DFT results

According to r2SCAN, the (010) surface of Sc2W3Al2Si2 [Pnma] has an E$_{surf}$ of 2.15 J m⁻².
At the r2SCAN level, BaGa12O19 [P63mc] shows a calculated band-gap energy of 3.00 eV.
According to r2SCAN, the zinc chromium tantalum nitride Zn$_8$CrTa$_{15}$N$_{32}$ [P1, triclinic] has a formation energy of -0.94 eV atom⁻¹.
According to DD-RSH-CAM with spin-orbit coupling, the cadmium zinc sulfide CdZn$_2$S$_3$ [Cmc2$_1$, orthorhombic] has a calculated DD-RSH-CAM minimum direct gap minus fundamental gap of 0.00 eV.
At the r2SCAN level, the scandium nickel boride ScNiB$_2$ [Pnma, orthorhombic] (plane: (1 0 1), along: 0 1 0) shows a τ$_{ideal}$ of 16.6 GPa and a shear strain at maximum shear stress of 18 %.
According to the study of a defect (r²SCAN, against HSE06's band edges), In on Ta's site in weberite-type La3TaO7 [Cmcm] has a formation energy of the defect with the Fermi level at mid-gap, under growth conditions that favour it of -0.69 eV.
At the r2SCAN level, the (001) face of potassium copper tantalum selenide K$_2$CuTaSe$_4$ [Fddd, orthorhombic] shows an E$_{surf}$ of 0.11 J m⁻².
According to the study of a defect (r²SCAN, against HSE06's band edges), Cr on the Zr site in m-ZrO$_2$ has a formation energy of the defect with the Fermi level at mid-gap, under growth conditions that favour it of 0.82 eV.
According to evGW0, Ga2GeTe [I-42d] has a calculated band-gap energy of 1.25 eV.
According to PBE0, Zr$_8$NbSi$_7$O$_{32}$ [I-4, tetragonal] has a calculated band-gap energy of 2.54 eV.
According to r²SCAN+rVV10, CoC$_2$N$_4$H$_2$ [Pnnm, orthorhombic] has an average volume per atom of 10.0 Å3/atom. Measurements on it find a volume of 10.48 Å³/atom (293 K, diffraction).
According to r2SCAN, the (112) surface of Mn2CoGa [Imm2] (slab: large) has a r2SCAN-calculated carbon adsorption energy ΔE_C of 2.34 eV, a r2SCAN-calculated oxygen adsorption energy ΔE_O of -1.06 eV and an E$_{ads}$(C) − E$_{ads}$(O) (r2SCAN) of 3.393 eV.
According to r2SCAN, Mg2Sc3TiS8 [R-3m] has an average volume per atom of 21.2 Å3/atom.
According to r2SCAN, the strontium magnesium arsenide Sr$_2$Mg$_2$As$_3$ [C2/m, monoclinic] has a shear modulus G of 35 GPa and a modulus of elasticity of 84 GPa.
According to r²SCAN+rVV10, the copper nitride CuN$_3$ [I4$_1$/amd, tetragonal] (remark: no self-trapped carrier was found) has a self-trapping energy of the hole polaron of 0.00 eV.
According to HSE06, the nickel cobalt rhodium oxide Ni$_8$CoRh$_{15}$O$_{32}$ [P-1, triclinic] (remark: the magnetic order is undecided) has a magnetic moment per atom of 0.00 μ_B/atom.